| compound | symmetry | method | remark | result | measured |
|---|---|---|---|---|---|
| Y2Ga4ScAlN8 | Amm2 | DD-r2SCANH | - | calculated Eg 2.97 eV | - |
| RhSn2 | Fddd | GGA-PBEsol | - | volume per atom 19.7 Å³ per atom | RhSn2 (I4/mcm): volume = 19.37 Å³/atom (diffraction) |
| hexagonal MgZnSi | No. 194 | GGA-PBEsol | - | bulk elastic modulus 63 GPa | - |
| YAgAl | P63/mmc | PET-OMat-S (machine-learned potential) | without LO-TO splitting | ω_max(Γ) 268 cm⁻¹ | - |